At the DFT (PBEsol) level, AuPdTi (space group I4mm) shows a cell volume per atom of 15.7 Å³ per atom. At the PET-OMat-S (machine-learned potential) level, AgCu3Hf2S4Se2 (space group P1) (remark: without LO-TO splitting) shows a top zone-centre optical mode of 380 cm⁻¹. According to SOGGA, barium hexafluorotitanate (space group R-3m) (remark: doubtful: it includes the strain energy of another functional's geometry) has a formation enthalpy of -3.64 eV atom⁻¹. According to rSCAN, Br6PdS2 (space group P-1) (remark: doubtful) has a directionally averaged hole effective mass (harmonic mean) of 1.529 m₀. At the r2SCAN meta-GGA level, MoO9Pb3Y2 (space group P-3m1) shows an electron effective mass m* of 0.66 m₀. According to SOGGA, FSSm (space group R-3m) has an average DOS within approximately ±0.2 eV of the Fermi level of 2.474 states/eV per atom, a spin polarization near the Fermi level of 100 % and a largest on-site spin moment of 5.129 μ_B. According to AM05, rock-salt cadmium selenide (+1.5% [001] uniaxial strain) has an average DOS within approximately ±0.2 eV of the Fermi level of 0.303 states/eV per atom, a mean Fermi velocity ⟨v_F⟩ of 4.075 10⁵ m/s, an energy relative to the unstrained structure of 1.078 meV per atom and an axial stress under uniaxial loading (tensile positive) of 1.190 GPa. According to LAK, CdGeS2 (space group P4/mmm) has a formation enthalpy of -0.44 eV atom⁻¹. At the HSE06 hybrid DFT level, Fe5MnTl4 (space group P4/mmm) (remark: doubtful: the cell isn't fully relaxed) shows a total magnetic moment per atom of 2.05 μB/atom. At the AM05 level, layered perovskite distrontium ruthenate (at a pressure of 15 GPa) shows a cell volume per atom of 12.4 Å³ per atom. As measured, Sr2RuO4 (I4/mmm) at ambient pressure has a volume of 13.60 Å³/atom (diffraction). At the rev-vdW-DF2 level, HfSnTaTe6 (space group P3m1) (+1% [11-20] uniaxial strain) shows a cell volume per atom of 29.8 Å³ per atom. At the PET-OMAD-S (machine-learned potential) level, B2GaN4Sc (space group I-4m2) (remark: doubtful: it relaxed to a cell whose proportions differ from the given one's by over 8%) shows a formation enthalpy of -0.38 eV atom⁻¹.